Cs3YSb2 (Ibam)
functional: r2SCAN+rVV10
V/N: 49.3 A^3/atom

Ni3Rh4Ge (No. 139)
functional: r2SCAN
V/N: 12.8 A^3/atom

LaPd5 (No. 65)
functional: r2SCAN
V/N: 17.4 A^3/atom
experimental value: LaPd5 (P6/mmm): volume = 17.97 Å³/atom (diffraction)

C9H12BIO5 (P-1)
functional: r2SCAN+rVV10
V/N: 9.8 A^3/atom

CaMgAg (No. 189)
functional: r2SCAN
V/N: 24.9 A^3/atom

C16H17N3O4 (P-1)
functional: r2SCAN+rVV10
V/N: 9.0 A^3/atom

CoPd2Pt5 (I4/mmm)
functional: r2SCAN
V/N: 14.8 A^3/atom

Au6GeBi2 (No. 164)
functional: r2SCAN
V/N: 20.8 A^3/atom

Rb2InTiI6 (No. 2)
functional: r2SCAN+U+rVV10
V/N: 42.3 A^3/atom

V3OI7 (P3m1)
functional: r2SCAN+U+rVV10
V/N: 30.9 A^3/atom

Zr4W2C3P3 (No. 15)
functional: r2SCAN
V/N: 14.5 A^3/atom

BaNi2Sc8O15 (No. 36)
functional: r2SCAN+U
V/N: 12.0 A^3/atom

Rh3IrPt4 (C2/m)
functional: r2SCAN
V/N: 14.6 A^3/atom

CoRh5 (No. 47)
functional: r2SCAN
V/N: 13.4 A^3/atom

TaRhP (No. 189)
functional: r2SCAN
V/N: 14.2 A^3/atom

UTa3O10 (No. 70)
functional: r2SCAN+U
V/N: 13.5 A^3/atom

LaMnInS3 (No. 11)
functional: r2SCAN+rVV10
V/N: 24.7 A^3/atom

lanthanum nickel manganite (No. 12)
functional: r2SCAN+U
V/N: 11.6 A^3/atom

Y6Ni2Bi (Immm)
functional: r2SCAN
V/N: 26.5 A^3/atom

Na2ScInI6 (No. 146)
functional: r2SCAN+rVV10
V/N: 38.1 A^3/atom

Zr4Cr2Ge5 (No. 72)
functional: r2SCAN
V/N: 17.7 A^3/atom

Sr2Pt3Cu (R-3m)
functional: r2SCAN
V/N: 19.5 A^3/atom

Ba4SeSI2 (No. 10)
functional: r2SCAN+rVV10
V/N: 37.6 A^3/atom

Ba2AgZn2 (No. 38)
functional: r2SCAN
V/N: 31.0 A^3/atom

CuMg14FeO16 (No. 47)
functional: r2SCAN+U
V/N: 9.4 A^3/atom

Mg2Ni2In (Immm)
functional: r2SCAN
V/N: 16.4 A^3/atom

Sr4Pt3Au (No. 25)
functional: r2SCAN
V/N: 27.0 A^3/atom

PtAgZn2 (No. 47)
functional: r2SCAN
V/N: 14.9 A^3/atom

ordered CaMg2.5Zn2.5 (No. 47)
functional: r2SCAN
V/N: 21.0 A^3/atom

Ti2WFe (P4/mmm)
functional: r2SCAN
V/N: 14.8 A^3/atom

Ti4Sb2N (No. 55)
functional: r2SCAN
V/N: 16.9 A^3/atom

RbCuInF6 (No. 74)
functional: r2SCAN+U
V/N: 16.9 A^3/atom